First-principles data

| Formula | Symmetry | Case | Functional | Remark | Result | measured |
|---|---|---|---|---|---|---|
| In3AlNAs3 | P3m1 | +2.4% biaxial strain in the (0001) plane, other dimensions held | r2SCANh | - | calculated smallest direct gap 0.234 eV | - |
| Sr2HgPAs | Cmc21 | - | LC-ωPBE | - | calculated smallest direct gap 5.174 eV | - |
| ordered YGa2Sc0.5Al0.5N4 | Amm2 | -3% uniaxial strain along [001] | BLYP | - | calculated smallest direct gap 1.855 eV | - |
| CO2 | P42/mnm | - | optB86b-vdW | - | calculated smallest direct gap 6.928 eV | - |
| SnS | P63mc | - | DFT-HSE06 | - | calculated smallest direct gap 1.131 eV | SnS (alpha-SnS, orthorhombic Pnma): smallest direct gap 1.3 eV (single crystal, 300 K, spectroscopic ellipsometry) |
| ordered K2LiAl0.5Ga0.5P2 | I222 | at 8 GPa | PBE0 | - | calculated smallest direct gap 3.544 eV | - |
| pyrochlore-type In2Si2O7 | - | at 15 GPa | RS-DDH | - | calculated smallest direct gap 5.496 eV | - |
| C3H6MoN2O6 | P21/m | at 1.5 GPa | DFT-HSE06 | - | calculated smallest direct gap 4.058 eV | - |
| GaAl6NAs6 | Cm | -1.2% uniaxial strain along [100] | DFT-r2SCAN | - | calculated smallest direct gap 0.851 eV | - |
| ordered PtGeTe0.5Se0.5 | P21 | +2% uniaxial strain along [010], other dimensions held | DFT (LDA) | doubtful: the gap is so narrow that the bands may be crossed or inverted | calculated smallest direct gap 0.662 eV | - |
| Pb2HgTe2Cl2 | C2/m | - | DFT (LDA) | - | calculated smallest direct gap 0.746 eV | - |
| C10Br8N2 | P21/c | - | rVV10 | - | calculated smallest direct gap 2.171 eV | - |
| ordered In0.5Ga0.5P0.25Sb0.75 | P-4m2 | - | DFT-HSE06 | - | calculated smallest direct gap 0.419 eV | - |
| Ba3Ga2O6 | I4/mmm | at 20 GPa | DFT-PBEsol | - | calculated smallest direct gap 1.921 eV | - |
| ordered Rb1.5K0.5CuSb | Pm | - | DFT-PBEsol | - | calculated smallest direct gap 1.189 eV | - |
| CI3F3Ge | C2/m | on the lattice of CI3F3Si | HSEsol | - | calculated smallest direct gap 2.719 eV | - |
| RaAg2SiS4 | I222 | on the lattice of RaAg2SiSe4 | DFT-HSE06 | - | calculated smallest direct gap 2.800 eV; hole mass (harmonic mean over directions) 0.536 m_e | - |
| C28H30O2S2 | P-1 | at 4 GPa | DFT (LDA) | - | calculated smallest direct gap 0.511 eV | - |
| Ga4TeSe2S | P3m1 | - | r2SCAN+D3(BJ) | - | calculated smallest direct gap 0.819 eV | - |
| cubic K2TeBr6 | Fm-3m | -1% uniaxial strain along [001] | DD-PBE0 | - | calculated smallest direct gap 3.686 eV | - |
| C12H4F4Cl2Se2 | P-1 | -1% uniaxial strain along [010] | HSE06+D3 | - | calculated smallest direct gap 2.632 eV; energy relative to the unstrained cell 0.213 meV/atom; uniaxial stress, positive in tension -0.545 GPa | - |
| C13H10N4Se5 | C2 | - | HSE06+D3(BJ) | - | calculated smallest direct gap 1.409 eV; hole mass (harmonic mean over directions) 1.206 m_e | - |
| SnPtS4 | P3m1 | -3% biaxial strain in the (0001) plane, other dimensions held | GW (G0W0 from PBEsol) | - | calculated smallest direct gap 2.119 eV | - |
| BaK2GeSSe3 | P1 | on the lattice of BaAg2GeSSe3 | DFT-HSE06 | - | calculated smallest direct gap 2.495 eV; hole mass (harmonic mean over directions) 0.951 m_e | - |